F4RbY (P4/mmm, #123)
functional: TASK
computed min. direct gap: 9.190 eV

ordered Mg0.5Zn0.5Te (I-42d, #122), -0.5% biaxial strain parallel to (110)
functional: mBJ
computed min. direct gap: 2.892 eV

CaO (P63/mmc, #194)
functional: HSEsol
computed min. direct gap: 4.400 eV
experiment: CaO (NaCl type, Fm-3m): smallest direct gap 6.88 eV (single crystal, 2 K, direct gap at X point)

Rb2LaScS4 (P-3m1), on the lattice of Rb2YScS4
functional: SCAN+rVV10
computed min. direct gap: 2.602 eV

ordered Mg0.4Cd0.6Se (R-3m, #166)
functional: r2SCAN+D4
computed min. direct gap: 1.168 eV

KLi2SSbSe3 (Cm, #8)
functional: DFT-HSE06
computed min. direct gap: 2.255 eV

I6LaRbTl2 (R3, #146)
functional: MS1
computed min. direct gap: 3.245 eV

GaInSe2Te (Cm, #8), -0.75% biaxial strain parallel to (001)
functional: HSE06+D3(BJ)
remark: doubtful: the run may have ended in a false, metastable or unconverged electronic or spin state
computed min. direct gap: 0.235 eV

LiSO3F (C2/m), +1.5% biaxial strain in the (001) plane
functional: HSE06+D3(BJ)
computed min. direct gap: 8.134 eV
strain energy E_s: 0.950 meV atom⁻¹
average of the two in-plane principal stresses (tension taken as positive): 0.805 GPa

InAlAsSb (Pmm2)
functional: QSGW
remark: doubtful: the k-mesh, or the interpolation on it, may be too coarse
computed min. direct gap: 1.059 eV

BeHg3S2Se2 (Fmm2, #42)
functional: DFT-HSE06
computed min. direct gap: 1.037 eV

CsInO8W2 (P-3m1, #164), -3% biaxial strain parallel to (10-10)
functional: WC
computed min. direct gap: 4.261 eV

2H-AlCuO2, +0.8% biaxial strain parallel to (10-10)
functional: HSEsol
computed min. direct gap: 3.866 eV
strain energy E_s: 1.994 meV atom⁻¹
average of the two in-plane principal stresses (tension taken as positive): 4.033 GPa

ordered AlTeCl0.5Br0.5 (Cm, #8)
functional: r2SCAN+D3(BJ)
computed min. direct gap: 2.771 eV

Rb2LiTlCl6 (Fm-3m), on the lattice of Cs2LiTlCl6
functional: DFT-HSE06
computed min. direct gap: 2.870 eV

Al3BNP3 (Cm, #8), at a pressure of 6 GPa
functional: DFT-HSE06
computed min. direct gap: 0.953 eV

Al3N2P (P31m, #157)
functional: r2SCANh
computed min. direct gap: 2.655 eV

GaIn2N6Sc3 (P-3m1, #164)
functional: DFT-HSE06
computed min. direct gap: 3.563 eV

Hg5Mg2S7 (R3m, #160)
functional: SCAN0
computed min. direct gap: 1.749 eV

BN (P-6m2, #187)
functional: HSE12
computed min. direct gap: 6.284 eV
experiment: BN (hexagonal (layered), P63/mmc): smallest direct gap 6.42 eV (film, 300 K, photocurrent excitation spectroscopy)

Li2LaO6I (R-3), at 8 GPa
functional: DFT-HSE06
computed min. direct gap: 5.359 eV

ScHfNbO6 (P-31c)
functional: mBJ
computed min. direct gap: 3.983 eV

ordered Cs0.4Li0.6I (C2/m, #12), at a pressure of 8 GPa
functional: DFT-r2SCAN
computed min. direct gap: 4.285 eV

Hg2STe (P-4m2), +3% biaxial strain in the (001) plane, other dimensions held
functional: SOGGA11-X
computed min. direct gap: 1.272 eV
strain energy E_s: 16.57 meV atom⁻¹
average of the two in-plane principal stresses (tension taken as positive): 2.830 GPa